Computed values

* InGa2P2As (space group I-4m2), at 0.5 GPa: evGW0@r2SCAN calculated energy band gap 1.78 eV
* hexagonal β-CuCNS, +0.5% equibiaxial strain in (10-10): HSE calculated energy band gap 3.24 eV [lab value: unstrained CuCNS (P63mc): band gap = 3.6 eV]
* hexagonal hafnium diboride, under uniaxial strain of -1.5% in the [11-20] direction: HSE calculated energy band gap 0.00 eV [lab value: unstrained HfB2 (P6/mmm): band gap = 0 eV (a metal, no gap)]
* La<sub>4</sub>Al<sub>3</sub>PtGe<sub>4</sub> (space group C2): HSE calculated energy band gap 0.00 eV
* tin(II) sulfide (space group P3m1), +1.5% biaxial strain parallel to (0001), zero out-of-plane strain: HSE calculated energy band gap 0.85 eV [lab value: unstrained SnS (α, herzenbergite): band gap = 1.1 eV (bulk)]
* MgZrZnSn (space group Pmmm): r2SCAN+D3(BJ)-ATM calculated energy band gap 0.00 eV
* Ti<sub>3</sub>SeS<sub>5</sub> (space group R3), cell parameters taken from Zr<sub>3</sub>SeS<sub>5</sub>: evGW0@r2SCAN calculated energy band gap 1.48 eV
* Ta<sub>2</sub>V<sub>2</sub>AlSn (space group C2/m): GGA-PBEsol calculated energy band gap 0.00 eV
* ZnAl<sub>4</sub>P<sub>4</sub>S (space group R3m): vdW-DF-C09 calculated energy band gap 1.51 eV
* Y<sub>2</sub>TaVO<sub>8</sub> (space group I-4m2): HSE calculated energy band gap 4.97 eV
* GeSiO<sub>4</sub> (space group Cmmm): r2SCAN+rVV10 calculated energy band gap 4.03 eV
* Ta<sub>4</sub>NiIr<sub>7</sub> (space group C2/m), -2% equibiaxial strain in (001): optB86b-vdW calculated energy band gap 0.00 eV
* Mn<sub>3</sub>Pt<sub>2</sub> (space group P4/mmm), cell parameters taken from Mn<sub>3</sub>Ni<sub>2</sub>: GGA-PBEsol calculated energy band gap 0.00 eV
* chromium tetraboride (space group Immm), under uniaxial strain of -0.8% in the [100] direction: HSE calculated energy band gap 0.00 eV
* La<sub>3</sub>PSe<sub>2</sub> (space group C2/m): HSE calculated energy band gap 0.00 eV
* fergusonite lutetium niobate, +2% biaxial strain parallel to (001), zero out-of-plane strain: PBEsol0+SOC calculated energy band gap 6.04 eV
* In<sub>3</sub>GaN<sub>4</sub> (space group I-42m), +1% equibiaxial strain in (001): B3LYP calculated energy band gap 1.25 eV
* potassium azide (space group R-3m): DD-PBE0 calculated energy band gap 7.77 eV
* RaCd<sub>2</sub>P<sub>2</sub> (space group P-3m1): GGA-PBEsol calculated energy band gap 0.55 eV
* Cs<sub>4</sub>BaSr<sub>3</sub>Bi<sub>4</sub> (space group I-42m), +1.6% biaxial strain parallel to (001), zero out-of-plane strain: r2SCANh calculated energy band gap 1.37 eV
* HfTiNb<sub>8</sub> (space group Cmmm): DFT-LDA calculated energy band gap 0.00 eV
* antimonselite (antimony(III) selenide), -3% equibiaxial strain in (010): evGW0@r2SCAN calculated energy band gap 1.24 eV [lab value: unstrained Sb2Se3 (orthorhombic, Pnma): band gap = 1.2 eV (0 K, approximate)]
* Rb<sub>2</sub>BiSbO<sub>4</sub> (space group C2): DFT-LDA calculated energy band gap 1.73 eV
* Mg3Zn5S8 (space group P3m1): r2SCANh calculated energy band gap 3.56 eV
* Ba<sub>3</sub>NiO<sub>4</sub> (space group R-3c): RS-DDH calculated energy band gap 3.60 eV
* InAl3Sb4 (space group Amm2): r²SCAN calculated energy band gap 1.15 eV
* WIr (space group P4/nmm): GGA-PBEsol calculated energy band gap 0.00 eV
* YCuSe<sub>2</sub> (space group C2/m): evGW@r2SCAN calculated energy band gap 2.07 eV
* AgCd<sub>2</sub>AlTe<sub>4</sub> (space group I-42m), pressure: 1.5 GPa: GGA-PBEsol calculated energy band gap 0.96 eV
* alpha-germanium monotelluride (space group R3m), pressure: 1 GPa: GGA-PBEsol calculated energy band gap 0.33 eV [lab value: GeTe (R3m) at ambient pressure: optical gap = 0.8 eV (crystalline, approximate absorption edge, probably Burstein-shifted above the true gap)]
* CdMg<sub>2</sub>Te<sub>3</sub> (space group Cc): HSE calculated energy band gap 2.66 eV
* Cr3Ir (space group Pm-3n): HSE calculated energy band gap 0.00 eV [lab value: band gap = 0 eV (a metal, no gap)]